DFT results

## Ba₂B₁₀O₁₇ (space group P1̄)
rev-vdW-DF2 results
lattice constant a: 6.734 Å
lattice constant b: 9.851 Å
lattice constant c: 10.033 Å
cell angle α: 76.97 degrees
cell angle β: 83.17 degrees
cell angle γ: 73.45 degrees

## MgO (space group Fm-3m)
r2SCAN results
isotropic shear modulus: 135 GPa
isotropic Young's modulus: 319 GPa
isotropic Poisson's ratio: 0.181
elastic constant C11: 312 GPa
elastic constant C12: 94.7 GPa
elastic constant C13: 94.7 GPa
measured: shear modulus 132 GPa (periclase, 298 K, polycrystalline average), Young's modulus 300 GPa (cubic, polycrystal, 293 K), Poisson's ratio 0.182 (rock salt, 298 K, Hill average of single-crystal elastic constants, ultrasonic pulse), C11 299 GPa (rock salt, single crystal, 300 K, rectangular parallelepiped resonance), C12 95.1 GPa (293 K)

## KEuPSe₄ (space group P2₁/m)
r2SCAN+rVV10 results
remark: in its own antiferromagnetic order
net magnetic moment: 0.00 μB/atom

## TiAu₂ (space group I4/mmm)
r2SCAN+D3 results
spin moment of Ti: 0.62 μB

## B₆P (space group R3̄m), structure relaxed at the r²SCAN level
r2SCAN0 results
theoretical least direct gap: 4.30 eV

## ScCl₃ (space group R3̄)
rVV10 results
theoretical band gap: 3.47 eV

## NaClO₃ (space group P2₁3)
r2SCAN results
theoretical least direct gap: 6.23 eV

## Li₃Al₂ (space group R3̄m)
PET-OMATPES (a learned potential that was trained on r2SCAN), at its own relaxed structure and not DFT's results
formation energy: -0.21 eV/atom

## orthorhombic LaScO₃
RPBE results
volume: 13.9 Å³/atom
measured: volume 13.31 Å³/atom (diffraction)

## calcite-type GaBO₃ (space group R3̄c)
r2SCAN results
lattice constant a: 4.577 Å
lattice constant c: 14.221 Å
measured: a = 4.566, c = 14.176 Å (single crystal, 100 K, single-crystal X-ray diffraction)

## chalcanthite (CuSO₄·5H₂O)
HSEsol results
theoretical band gap: 4.52 eV

## columbite CoNb₂O₆
B3LYP results
remark: of the electrons alone, at long wavelengths
refractive index: 2.22
birefringence: 0.124

## ordered Ba₀.₅Sr₀.₅TiO₃ (space group Fm3̄m)
PBE0 results
theoretical band gap: 4.05 eV
measured: Ba0.5Sr0.5TiO3 (alloy, Pm-3m): band gap 3.46 eV (film, optical absorption edge)

## antifluorite K₂S
revPBE+D3 results
volume: 33.2 Å³/atom
measured: volume 33.65 Å³/atom (diffraction)

## Tb3Fe5O12 (space group Ia-3d)
RPBE results
elastic constant C33: 216 GPa
elastic constant C44: 64.5 GPa
elastic constant C66: 64.5 GPa

## C14 NbMn₂
PBE results
lattice constant a: 4.814 Å
lattice constant c: 7.923 Å
measured: a = 4.89, c = 8 Å (C14, powder, second phase present, XRD Rietveld)